{"formula": "tetragonal Rb2GeBr2I2", "sg": "I4/mmm, no. 139", "xc": "PET-OMat-S (machine-learned potential)", "formation energy [eV/atom]": -1.27}
{"formula": "rhombohedral Zr2Ti2Mo3N7", "sg": "R3m, no. 160", "xc": "PBEsol", "density of states within about 0.4 eV of the Fermi level [states/eV per atom]": 0.507}
{"formula": "monoclinic C5H8F4N2O", "sg": "C2/c, no. 15", "case": "+0.75% biaxial strain in the (001) plane", "xc": "r2SCAN+rVV10", "energy relative to the unstrained cell [meV/atom]": 0.088, "mean in-plane stress, positive in tension [GPa]": 0.179}
{"formula": "orthorhombic Cu2CdSnSe4", "sg": "Pmm2, no. 25", "xc": "TM", "remark": "doubtful: it includes the strain energy of another functional's geometry", "formation energy [eV/atom]": -0.25}
{"formula": "NaHgF3", "sg": "R3c", "xc": "PBEsol", "lowest optical phonon at the zone centre (negative if imaginary) [cm⁻¹]": 80.32}
{"formula": "tetragonal Fe2Ni3Cu", "sg": "P4/mmm, no. 123", "xc": "PBEsol+DMFT", "largest lasting moment of a d shell in the paramagnet [μB]": 2.089, "largest instantaneous moment of a d shell [μB]": 2.506}
{"formula": "monoclinic Ca2Ag2GaSn3", "sg": "Cm, no. 8", "case": "at 0.5 GPa", "xc": "r2SCAN", "lattice constant a [Å]": 11.37, "lattice constant b [Å]": 4.620, "lattice constant c [Å]": 7.193, "density [g/cm³]": 6.354, "mean distance to the nearest neighbour [Å]": 2.894, "mean distance from the Ag site to its 9 nearest neighbours [Å]": 3.030}
{"formula": "monoclinic Ca2Ni2GaSn3", "sg": "Cm, no. 8", "case": "at 0.5 GPa", "xc": "HSE06", "volume [Å³/atom]": 20.5}
{"formula": "KIn3As2Se2", "sg": "P-4m2", "xc": "PBEsol+D3(BJ)", "computed band gap [eV]": 0.22}
{"formula": "rhombohedral ZrMnZn3Hg", "sg": "R3m, no. 160", "case": "+2.4% uniaxial strain along [0001]", "xc": "HSE12s", "computed band gap [eV]": 0.00}
{"formula": "rhombohedral FeCl2F6", "sg": "R-3, no. 148", "case": "at 6 GPa", "xc": "LDA+U", "density of states within about 0.2 eV of the Fermi level [states/eV per atom]": 0.554, "spin polarisation near the Fermi level [%]": 93.51, "largest spin moment on one atom [μB]": 2.665}
{"formula": "rhombohedral InGa2BP4", "sg": "R3m, no. 160", "xc": "PBEsol", "bulk modulus [GPa]": 87}
{"formula": "rhombohedral SnGeSc4S8", "sg": "R3m, no. 160", "case": "on the lattice of SnGeSc4Se8", "xc": "HSE06", "computed band gap [eV]": 2.02}
{"formula": "tetragonal MnFeCoNi", "sg": "I-4m2, no. 119", "xc": "LDA", "bulk modulus [GPa]": 273}
{"formula": "YIr2Ge2", "sg": "P4/nmm", "xc": "PBEsol", "density of states within about 0.2 eV of the Fermi level [states/eV per atom]": 0.446, "shear modulus (Hill average) [GPa]": 52.74, "Young's modulus (Hill average) [GPa]": 143.9, "elastic constant C11 [GPa]": 236.1, "elastic constant C12 [GPa]": 141.7, "elastic constant C13 [GPa]": 144.4}
{"formula": "trigonal RbCdSbCl6", "sg": "P312, no. 149", "case": "+1.2% biaxial strain in the (0001) plane", "xc": "r2SCAN", "volume [Å³/atom]": 32.9}
{"formula": "CdZn4Se5", "sg": "I-4m2", "case": "on the lattice of PbZn4Se5", "xc": "TPSSh", "computed band gap [eV]": 1.58, "experiment": "Cd0.2Zn0.8Se (alloy, zincblende, F-43m): band gap = 2.37 eV (film, 300 K, spectroscopic ellipsometry)"}
{"formula": "rhombohedral Mg2Ni3As", "sg": "R-3m, no. 166", "xc": "r2SCAN+rVV10", "computed band gap [eV]": 0.00}
{"formula": "L12 FePd3", "xc": "TM", "density of states within about 0.2 eV of the Fermi level [states/eV per atom]": 0.786, "mean Fermi velocity [10⁵ m/s]": 3.279, "spin polarisation near the Fermi level [%]": -48.89, "largest spin moment on one atom [μB]": 3.308, "experiment": "ordered moment = 2.7 μB (Cu3Au type, for Fe)"}
{"formula": "orthorhombic Ga4In4P5As3", "sg": "Pmm2, no. 25", "xc": "PET-OMat-S (machine-learned potential)", "remark": "without LO-TO splitting", "highest zone-center phonon frequency [cm-1]": 330}
{"formula": "orthorhombic InAl2As3", "sg": "Imm2, no. 44", "xc": "r2SCAN", "shear modulus (Hill average) [GPa]": 39.21, "Young's modulus (Hill average) [GPa]": 99.11, "Poisson's ratio (Hill average)": 0.264, "Vickers hardness (empirical estimate) [GPa]": 5.921, "longitudinal speed of sound in a polycrystal [km/s]": 5.248}
{"formula": "K2SnHfSe4", "sg": "P-1", "xc": "PBEsol", "energy relative to the P2/m order with 46% unlike pairs [meV/atom]": 133.9}
{"formula": "tetragonal Ni5GaP", "sg": "P4/mmm, no. 123", "xc": "r2SCAN", "formation energy [eV/atom]": -0.45}
{"formula": "K2TaI6", "sg": "Fm-3m", "xc": "r2SCAN", "density [g/cm³]": 4.558, "mean distance to the nearest neighbour [Å]": 3.064, "lattice constant a [Å]": 11.41, "mean distance from the I site to its first shell of neighbours [Å]": 2.786}
{"formula": "tetragonal BaRu2BiP", "sg": "I4mm, no. 107", "xc": "HSE06", "remark": "without LO-TO splitting", "highest zone-center phonon frequency [cm-1]": 371}
{"formula": "monoclinic P2TeS8", "sg": "C2/m, no. 12", "xc": "HSE06+D3", "volume [Å³/atom]": 27.4}
{"formula": "cubic perovskite RbCaH3", "case": "+0.8% biaxial strain in the (001) plane", "xc": "PET-OMat-S (machine-learned potential)", "energy relative to the unstrained cell [meV/atom]": 0.423, "mean in-plane stress, positive in tension [GPa]": 0.445}
{"formula": "ZnTiGa2", "sg": "P4/mmm", "xc": "optB88-vdW", "density of states within about 0.2 eV of the Fermi level [states/eV per atom]": 0.298, "mean Fermi velocity [10⁵ m/s]": 6.583}
{"formula": "tetragonal Cu2NiAl3", "sg": "P4/mmm, no. 123", "xc": "PET-OMat-S (machine-learned potential)", "volume [Å³/atom]": 12.8}
{"formula": "trigonal In4Ga2P3As3", "sg": "P3m1, no. 156", "xc": "PET-OMAD-S (machine-learned potential)", "elastic constant C44 [GPa]": 25.61, "Poisson's ratio (Hill average)": 0.293, "Vickers hardness (empirical estimate) [GPa]": 4.460, "longitudinal speed of sound in a polycrystal [km/s]": 4.458, "transverse speed of sound in a polycrystal [km/s]": 2.413, "elastic Debye temperature [K]": 274.2}
{"formula": "hexagonal TiNbAlC", "sg": "P63mc, no. 186", "xc": "WC", "remark": "doubtful: it includes the strain energy of another functional's geometry", "energy relative to the P-3m1 order with 0% unlike pairs [meV/atom]": -20.46}
{"formula": "trigonal TiRe2S4Se2", "sg": "P3m1, no. 156", "case": "at 2 GPa", "xc": "vdW-DF3-opt2", "density of states within about 0.2 eV of the Fermi level [states/eV per atom]": 0.629}